Calculated properties

PBEsol predicts that the (100) surface of Pb$_4$SnSSe$_4$ [I4/m, #87] (4.8 Å slab) has an ionization energy of 4.38 eV.
r²SCAN+D4 gives the (010) surface of Hg$_3$Zn$_2$SeTe$_4$ [Imm2, #44] (8.9 Å slab) an ionization energy of 5.16 eV.
HSE06 gives a (11$\bar{2}$0)-cut slab of InAl$_2$NAs$_2$ (ca. 8 Å thick, in the ordered crystal's own setting, outermost As sites occupied by Sb) an ionization energy of 5.56 eV.
HSE06 predicts that the (11$\bar{2}$0) surface of B$_5$SbAs$_4$ [R3m, #160] (6.9 Å slab) has an ionization energy of 5.58 eV.
SCAN+rVV10 gives the (100) surface of HgGeSe [P2$_1$/m, #11] (7.9 Å slab) an ionization energy of 4.80 eV.
Experiment gives CaSnO3 (Pnma) an ionisation energy of 8.305 eV (film, 12 nm, in situ UPS). TM gives the (10-11) surface of CaSnO3 [R-3] (18.2 Å film) an ionization energy of 5.03 eV.
HLE16 predicts that the (11$\bar{2}$0) surface of SnGe$_4$SSe$_4$ [R3m, #160] (3.9 Å slab) has an ionization energy of 6.06 eV.
LDA predicts that the (100) surface of Mg$_2$CdZnO$_4$ [I$\bar{4}$2m, #121] (11.8 Å slab) has an ionization energy of 6.32 eV.
optB88-vdW gives the (10$\bar{1}$1) surface of SrMn$_2$F$_6$ [P$\bar{3}$1m, #162] (14.0 Å slab) an ionization energy of 4.56 eV.
r²SCAN+rVV10 gives the (100) surface of Li2AgAsS4 [I-42m] (8.3 Å film) an ionization energy of 5.88 eV.
PBEsol predicts that the (001) surface of Ca2BN2F [Pnma] (14.9 Å film) has an ionization energy of 4.63 eV.
r²SCAN predicts that an ultrathin sheet of CrSeI [P2$_1$/m, #11] (2-layer-thick film) has an ionization energy of 5.57 eV.
LDA gives the (001) surface of monoclinic sodium hexafluoroscandate (4.1 Å slab) an ionization energy of 7.12 eV.
HISS gives a (001)-cut slab of CaO$_2$ (calcium dioxide) (thickness: approx. 14 Å) an ionization energy of 5.59 eV.
r²SCAN+rVV10 predicts that the (010) surface of Bi$_2$Se$_2$Te [Immm, #71] (8.7 Å slab) has an ionization energy of 5.37 eV.
PBEsol predicts that the (11$\bar{2}$0) surface of RaCd$_2$As$_2$ [P$\bar{3}$m1, #164] (6.8 Å slab) has an ionization energy of 3.71 eV.
r²SCAN gives the (11-20) surface of RbNaPb2As2 [P3m1] (10.7 Å film) an ionization energy of 3.48 eV.
r²SCAN gives the (100) surface of Ba2Sr2P2O [I4/mmm] (12.1 Å film) an ionization energy of 2.25 eV.
HISS gives an ultrathin sheet of ZrSn$_2$S$_4$Se$_2$ [C2/m, #12] (number of layers: 1) an ionization energy of 7.17 eV.
N12 predicts that the (11-20) surface of ZnAlAsS [R3m] (9.8 Å film) has an ionization energy of 5.29 eV.
LDA gives the (010) surface of CaPb2Te3 [Immm] (16.0 Å film) an ionization energy of 4.86 eV.
HSE06 predicts that the (010) surface of Cu$_2$CdGeS$_3$Te [Cm, #8] (15.8 Å slab) has an ionization energy of 6.12 eV.
r²SCAN predicts that the (010) surface of Mg2Zn2Se3Te [Cm] (4.2 Å film) has an ionization energy of 6.21 eV.
rev-vdW-DF2 gives an ultrathin sheet of 1T-hafnium(IV) sulfide (2-layer-thick film) an ionization energy of 6.49 eV.
HSE06 gives the (11$\bar{2}$0) surface of La$_2$CoRhO$_6$ [R$\bar{3}$, #148] (11.2 Å slab) an ionization energy of 5.91 eV.
r²SCAN+D3(BJ)-ATM+SOC gives the (110) surface of Ba$_2$AuP [Fm$\bar{3}$m, #225] (11.0 Å slab) an ionization energy of 2.92 eV.
HISS+SOC gives the (100) surface of In$_2$AlPSb$_2$ [I$\bar{4}$m2, #119] (8.8 Å slab) an ionization energy of 5.25 eV.
PBEsol gives the (100) surface of Zn5Se2Te3 [Imm2] (4.2 Å film) an ionization energy of 5.54 eV.
PBEsol gives the (110) surface of M-yttrium orthotantalate [C2/c, #15] (9.5 Å slab) an ionization energy of 5.34 eV.
In the lab, GaS (P63/mmc) shows an ionisation energy of 6.5 eV. LDA gives the (001) surface of GaS (gallium monosulfide) [Pnnm, #58] (10.9 Å slab) an ionization energy of 5.57 eV.
r²SCAN+D3(BJ) predicts that an ultrathin sheet of HfPt$_4$S$_4$Se$_6$ [C2/m, #12] (number of layers: 1) has an ionization energy of 5.94 eV.
PBEsol+D3(BJ) predicts that the (010) surface of Cd5S3Se2 [Imm2] (10.5 Å film) has an ionization energy of 5.81 eV.